Computed values

[GFN1-xTB (tight binding)] 2H-MoSe2, under an applied pressure of 1 GPa (remark: doubtful: it relaxed to a cell whose proportions differ from the given one's by over 8%): cell volume per atom = 19.9 Å^3/atom
[DFT (PBE)] Pb2Sn4S3Se3 [P2/m], biaxially strained by -0.8% in the (001) plane: cell volume per atom = 27.3 Å^3/atom
[PET-OMat-S (machine-learned potential)] YInN2 [Cm]: cell volume per atom = 13.9 Å^3/atom
[optB88-vdW] Cd5Sn [R32] (remark: doubtful: the k-mesh, or the interpolation on it, may be too coarse): density of states within about 0.2 eV of the Fermi energy = 0.423 states/eV per atom
[DFT (r2SCAN)] NiAs-type MoN [P63/mmc], +0.75% uniaxial strain along [1-100]: density of states within about 0.2 eV of the Fermi energy = 0.443 states/eV per atom, mean Fermi velocity ⟨vF⟩ = 7.283 10⁵ m/s
[SevenNet-0 (machine-learned potential)] K2SnGeO4 [C2]: lowest optical-branch frequency at the BZ center (negative for an imaginary mode) = 49.99 cm-1
[GFN1-xTB (tight binding)] wurtzite InN [P63mc], biaxially strained by -1.2% in the (11-20) plane: cell volume per atom = 17.2 Å^3/atom [measured: unstrained InN (P63mc): volume = 15.39 Å³/atom (diffraction)]
[DFT (PBE)] CdMnTe2 [Cmmm], biaxially strained by +2% in the (100) plane: longest Mn–X distance (X = first-shell neighbor) = 3.056 Å, out-of-plane strain normal to (100) = -1.694 %
[DFT (r2SCAN)] ZrSiS [P4/nmm]: B0 = 133 GPa [measured: bulk modulus = 141 GPa (tetragonal PbFCl-type, high-pressure synchrotron XRD)]
[PBE+D3(BJ)] CuZnAsCl [Cm]: ⟨dNN⟩ (Cu site, 4-fold coordination) = 2.389 Å
[DFT (PBEsol)] NiAs-type CrTe: cell volume per atom = 20.9 Å^3/atom [measured: volume = 21.31 Å³/atom (diffraction)]
[DFT (PBE)] GaYBN3 [P3m1]: electron effective mass m* = 0.23 mₑ